Computed values

1. zinc-blende boron phosphide: PBEsol effective mass of electrons 0.31 mₑ [measured: electron mass = 0.67 m_e (zincblende, 300 K)]
2. ordered Hg0.25Zn0.75S0.75Se0.25 in P3m1, trigonal: PET-OMat-S+D3(BJ) (machine-learned potential) formation energy per atom -0.62 eV per atom
3. calcium selenate in F-43m, cubic: PBEsol V/N 16.8 Å³/atom
4. ordered BaHf0.5Zr0.5O3 in P4/mmm, tetragonal: PBE computed bandgap energy 3.36 eV
5. dicobalt germanide in Pnma, orthorhombic: r2SCAN (remark: doubtful: it includes the strain energy of another functional's geometry) formation energy per atom -0.02 eV per atom
6. ordered TiS0.25Te1.75 in Pm, monoclinic, with the lattice vectors of Mo4STe7: rev-vdW-DF2 near-Fermi-level density of states (DOS, window half-width ≈ 0.4 eV) 0.827 states/eV per atom
7. ordered In0.5Al0.5P in P3m1, trigonal, with the lattice vectors of InAlAs2: PET-MAD-S 1.6 (machine-learned potential) polycrystalline shear modulus in the Voigt-Reuss-Hill approximation 36.10 GPa, E_Hill 86.72 GPa, elastic stiffness c11 99.91 GPa, elastic stiffness c12 28.75 GPa, elastic stiffness c13 15.34 GPa, elastic stiffness c33 116.5 GPa
8. CoMnNi in P3m1, trigonal: SevenNet-0 (machine-learned potential) polycrystalline shear modulus in the Voigt-Reuss-Hill approximation 78.24 GPa, E_Hill 209.4 GPa, elastic stiffness c11 378.8 GPa, elastic stiffness c12 179.5 GPa, elastic stiffness c13 127.7 GPa, elastic stiffness c33 326.4 GPa
9. bcc iron, +2.4% strain along [001], no Poisson relaxation: LAK near-Fermi-level density of states (DOS, window half-width ≈ 0.2 eV) 0.613 states/eV per atom, mean magnitude of the group velocity on the Fermi surface 5.111 10⁵ m/s, near-EF spin polarization -66.01 %, largest on-site spin moment 2.701 Bohr magnetons [measured: unstrained Fe (Im-3m): ordered moment = 2.2 μB (for Fe, polarized neutron diffraction)]
10. Na3As-type potassium arsenide: PET-OMAD-S (machine-learned potential) polycrystalline shear modulus in the Voigt-Reuss-Hill approximation 6.55 GPa, E_Hill 16.89 GPa, elastic stiffness c11 23.63 GPa, elastic stiffness c12 11.95 GPa, elastic stiffness c13 4.71 GPa, elastic stiffness c33 30.29 GPa
11. B5AlN4P2 in Cm, monoclinic: PBE formation energy per atom -0.50 eV per atom
12. indium antimonide in P4/nmm, tetragonal: optB88-vdW (remark: doubtful) near-Fermi-level density of states (DOS, window half-width ≈ 0.2 eV) 0.511 states/eV per atom, mean magnitude of the group velocity on the Fermi surface 7.650 10⁵ m/s
13. Ga3Al2InSb6 in Cm, monoclinic, -0.8% strain applied along the [100] axis: PBEsol near-Fermi-level density of states (DOS, window half-width ≈ 0.4 eV) 0.396 states/eV per atom
14. ordered Ta0.25Nb0.75P in C2/m, monoclinic: r2SCAN V/N 16.3 Å³/atom
15. ordered AlP0.5As0.5 in P-4m2, tetragonal: PBEsol density ρ 3.071 g cm⁻³, mean nearest-neighbor separation 2.399 Å, a-axis length 3.940 Å, lattice constant c 5.569 Å, average distance from the Al site to its 4 nearest neighbors 2.413 Å
16. Sn2PtS6 in P-3m1: PET-OMat-S+D3(BJ) (machine-learned potential) K0 42 GPa
17. Co3PtSi8 in Pmmm, orthorhombic: LDA V/N 13.1 Å³/atom
18. LaYTi2O6 in P4/mmm, tetragonal: PBE a-axis length 3.922 Å, lattice constant c 7.832 Å, density ρ 5.783 g cm⁻³, mean nearest-neighbor separation 2.112 Å
19. zinc-blende CdTe in F-43m: r2SCAN V/N 35.3 Å³/atom [measured: volume = 34.01 Å³/atom (diffraction)]
20. LaYAl2O6 in R32, rhombohedral, (10-10) plane strained biaxially by -0.75%: PBE computed bandgap energy 4.53 eV
21. white tin (tin), (001) plane strained biaxially by -1.5%: PBE+SOC near-Fermi-level density of states (DOS, window half-width ≈ 0.2 eV) 0.481 states/eV per atom, mean magnitude of the group velocity on the Fermi surface 12.14 10⁵ m/s
22. Fe2Ni3 in R-3m, rhombohedral, (0001) plane strained biaxially by +1.5%: MACE-MPA-0 (machine-learned potential) V/N 11.7 Å³/atom
23. fcc cobalt, +1.5% strain along [111], no Poisson relaxation: MACE-MPA-0 (machine-learned potential) strain energy per atom 2.899 meV atom⁻¹, uniaxial tensile stress (negative in compression) 5.534 GPa
24. ordered ZnSe0.2Te0.8 in R3m, rhombohedral: r2SCAN formation energy per atom -0.61 eV per atom